Task: estimate the PBE result for monoclinic Ga2In2PSbAs2 (C2) (under an applied pressure of 4 GPa).
Answer: unit cell dimension a 13.02 angstrom, unit-cell parameter b 5.910 angstrom, unit cell dimension c 5.912 angstrom, theoretical density 5.473 g/cc, mean nearest-neighbour distance 2.456 angstrom and d_min(Sb–first shell) 2.607 angstrom

Task: estimate the PBEsol result for tetragonal hafnium niobium nitride (HfNb2N3) (I4/mmm) (ε_[001] = +1%, uniaxial).
Answer: unit cell dimension a 3.117 angstrom, unit cell dimension c 13.47 angstrom, theoretical density 10.31 g/cc, mean nearest-neighbour distance 2.184 angstrom, d_min(N–first shell) 2.178 angstrom and maximum first-shell bond length around nitrogen 2.378 angstrom

Q: What does PBE+U give for triclinic NiPbAsO4 (P-1)?
A: The unit cell dimension a is 4.907 angstrom, the unit-cell parameter b is 5.921 angstrom and the unit cell dimension c is 8.954 angstrom.

Q: What does PBEsol give for B2 ZnTi (Pm-3m)?
A: The unit cell dimension a is 3.099 angstrom, the theoretical density is 6.316 g/cc, the mean nearest-neighbour distance is 2.684 angstrom and the min. NN distance for Zn is 2.684 angstrom.
As measured, ZnTi (Pm-3m) has a = 3.146 Å (B2 (CsCl type)).

Task: estimate the PBE result for trigonal CdPbSeTe (P3m1).
Answer: unit cell dimension a 4.741 angstrom, unit cell dimension c 7.962 angstrom, theoretical density 5.637 g/cc and mean nearest-neighbour distance 2.809 angstrom

Task: estimate the PBE result for hexagonal ordered Ge0.5Si0.5O2 (P63) (under an applied pressure of 12 GPa).
Answer: unit cell dimension a 4.725 angstrom, unit cell dimension c 8.773 angstrom, theoretical density 3.225 g/cc, mean nearest-neighbour distance 1.619 angstrom, d_min(O–first shell) 1.582 angstrom and maximum first-shell bond length around oxygen 1.732 angstrom

Task: estimate the r2SCAN result for a two-dimensional crystal of ordered SnSe0.5Te0.5.
Answer: unit cell dimension a 4.429 angstrom, unit-cell parameter b 8.822 angstrom, mean nearest-neighbour distance 2.787 angstrom, thickness t measured between outermost atomic centres 3.138 angstrom, d_min(Sn–first shell) 2.678 angstrom and maximum first-shell bond length around tin 3.223 angstrom

Q: What does PBEsol give for rhombohedral manganese platinum nitride (Mn3PtN) (R-3m) ((10-10)-plane biaxial strain: +3%)?
A: The unit cell dimension a is 5.290 angstrom, the unit cell dimension c is 6.751 angstrom, the theoretical density is 11.03 g/cc, the mean nearest-neighbour distance is 2.053 angstrom, the d_min(Pt–first shell) is 2.645 angstrom and the maximum first-shell bond length around platinum is 2.777 angstrom.

Q: What does PBE give for trigonal scandium aluminum phosphide (ScAlP2) (P3m1) (under an applied pressure of 2 GPa)?
A: The unit cell dimension a is 3.992 angstrom, the unit cell dimension c is 6.625 angstrom, the theoretical density is 2.431 g/cc, the mean nearest-neighbour distance is 2.409 angstrom, the d_min(Sc–first shell) is 2.492 angstrom and the maximum first-shell bond length around scandium is 2.590 angstrom.

Task: estimate the r2SCAN result for orthorhombic GaIn3SbAs3 (Pmm2) ((001)-plane biaxial strain: +1%).
Answer: unit cell dimension a 4.353 angstrom, unit-cell parameter b 4.379 angstrom, unit cell dimension c 12.13 angstrom, theoretical density 5.461 g/cc, mean nearest-neighbour distance 2.627 angstrom and d_min(As–first shell) 2.546 angstrom

Q: What does PBE give for C15 Pd2Ca (under an applied pressure of 1.5 GPa)?
A: The unit cell dimension a is 7.700 angstrom, the theoretical density is 7.359 g/cc and the mean nearest-neighbour distance is 2.879 angstrom.
In the lab, Pd2Ca (Fd-3m) at ambient pressure shows a = 7.652 Å (powder X-ray diffraction).

Q: What does PBEsol give for trigonal NaK3Te2O6 (P-3) ((0001)-plane biaxial strain: -3.6%)?
A: The unit cell dimension a is 5.877 angstrom, the unit cell dimension c is 6.798 angstrom, the theoretical density is 4.013 g/cc, the mean nearest-neighbour distance is 2.109 angstrom, the d_min(Te–first shell) is 1.865 angstrom and the maximum first-shell bond length around tellurium is 1.865 angstrom.

Task: estimate the PBE result for orthorhombic platinum nickel silicide (PtNiSi2) (Pmn21) ((100)-plane biaxial strain: -1.6%).
Answer: unit cell dimension a 3.587 angstrom, unit-cell parameter b 5.316 angstrom, unit cell dimension c 5.742 angstrom, theoretical density 9.400 g/cc, mean nearest-neighbour distance 2.358 angstrom and d_min(Ni–first shell) 2.366 angstrom

Q: What does PBE give for orthorhombic NbTaCN (Imm2)?
A: The unit cell dimension a is 3.006 angstrom, the unit-cell parameter b is 11.49 angstrom, the unit cell dimension c is 5.206 angstrom, the theoretical density is 11.07 g/cc and the mean nearest-neighbour distance is 2.244 angstrom.

Task: estimate the r2SCAN result for monoclinic ordered Sn0.5Si0.5O2 (Cc) (ε_[010] = -1.2%, uniaxial).
Answer: unit cell dimension a 9.689 angstrom, unit-cell parameter b 4.971 angstrom, unit cell dimension c 8.895 angstrom, theoretical density 3.617 g/cc, mean nearest-neighbour distance 1.669 angstrom and d_min(Si–first shell) 1.605 angstrom

Q: What does PBEsol give for FeB-type HfSi (Pnma)?
A: The unit cell dimension a is 6.840 angstrom, the unit-cell parameter b is 3.766 angstrom, the unit cell dimension c is 5.210 angstrom, the theoretical density is 10.22 g/cc, the mean nearest-neighbour distance is 2.573 angstrom and the d_min(Si–first shell) is 2.456 angstrom.
In the lab, it shows a = 6.889, b = 3.772, c = 5.223 Å (diffraction, on the paper's own axes) and a density of 10.27 g/cm³ (FeB type).